formula & space group & system & method & remark & result & experimental value \\
\hline
ordered Ge$_{0.25}$Si$_{0.75}$ & P$\bar{4}$m2 & - & GFN1-xTB (tight binding) & without LO-TO splitting & top zone-centre optical mode 436 1/cm & Ge0.25Si0.75 (diamond-type random alloy, Fd-3m): highest zone-centre phonon 502 cm⁻¹ (film, 300 K, Raman scattering) \\
H$_2$KO$_3$PS & Cm & under biaxial strain of +3% in the (100) plane, other dimensions fixed & DFT-PBEsol & - & average electron effective mass 0.45 mₑ & - \\
C$_3$HfNbTa & P3m1 & -2% uniaxial strain parallel to [0001] & MACE-MPA-0 (machine-learned potential) & - & V/N 11.5 Å³/atom & - \\
LiPt$_2$Ti & Fm$\bar{3}$m & - & DFT-PBE & - & N(E) within ~0.2 eV of E$_F$ 0.681 states/eV per atom; average electron speed at the Fermi level 5.278 10⁵ m/s & - \\
AlCu$_2$Ni & P2/m & biaxially strained by -1% in the (001) plane & DFT-PBE & - & N(E) within ~0.2 eV of E$_F$ 0.446 states/eV per atom; average electron speed at the Fermi level 5.406 10⁵ m/s; strain energy E$_s$ 2.624 meV/atom & - \\
hcp Cd & P63/mmc & -4.5% biaxial strain in the (10-10) plane & DFT-r2SCAN & doubtful & V/N 22.1 Å³/atom & unstrained Cd (P63/mmc): volume 21.59 Å³/atom (diffraction) \\
C$_2$SiTi & Cm & biaxially strained by -2.4% in the (001) plane & DFT-PBE & - & hole effective mass (harmonic mean over directions) 0.914 mₑ; strain energy E$_s$ 14.55 meV/atom; mean in-plane stress σ$_∥$ (positive = tensile) -8.341 GPa & - \\
O$_5$SnW & Cc & -1% uniaxial strain parallel to [010] & PET-OMat-S (machine-learned potential) & - & strain energy E$_s$ 0.368 meV/atom; uniaxial stress (tension positive) -0.976 GPa & - \\
indium fluoride & P$\bar{3}$m1 & at 12 GPa & DFT (LDA) & - & V/N 11.4 Å³/atom & InF3 (R-3c) at ambient pressure: volume 15.19 Å³/atom (diffraction) \\
AlB$_2$Sb$_3$ & Fmm2 & - & rev-vdW-DF2 & doubtful & unit cell dimension b 7.441 Å & - \\
GeO$_2$Zn & C2/m & - & optB88-vdW & - & V/N 12.4 Å³/atom & - \\
InN$_3$Sc$_2$ & P$\bar{3}$m1 & under biaxial strain of +2.4% in the (0001) plane, other dimensions fixed & PET-MAD-S 1.6 (machine-learned potential) & - & wavenumber of the lowest-lying optical phonon at the Brillouin zone centre (negative if imaginary) 122.5 1/cm & - \\
boron nitride & Fmm2 & biaxially strained by -3.6% in the (010) plane & optB88-vdW & - & wavenumber of the lowest-lying optical phonon at the Brillouin zone centre (negative if imaginary) 678.0 1/cm & - \\
In$_2$N$_6$Sc$_3$Y & Cm & uniaxially strained by -2.25% along [100], zero transverse strain & MACE-MPA-0 (machine-learned potential) & - & strain energy E$_s$ 5.690 meV/atom; uniaxial stress (tension positive) -6.848 GPa & - \\
ordered Hf$_{0.5}$Ti$_{0.5}$O$_2$ & Pmc2$_1$ & - & DFT-r2SCAN & - & wavenumber of the lowest-lying optical phonon at the Brillouin zone centre (negative if imaginary) 27.34 1/cm; relative permittivity ε$_r$ (electronic contribution, averaged over directions) 3.438; direction-averaged n(0) 1.854 & Hf0.5Ti0.5O2 (orthorhombic, Pbcn): refractive index 2.08 (film, at 550 nm, as deposited, XPS Hf:Ti 0.48:0.52) \\
Al$_2$Ba$_3$Si$_2$ & Immm & biaxially strained by +1% in the (001) plane & DFT-PBEsol & - & N(E) within ~0.2 eV of E$_F$ 0.509 states/eV per atom; strain energy E$_s$ 1.285 meV/atom; mean in-plane stress σ$_∥$ (positive = tensile) 0.741 GPa & - \\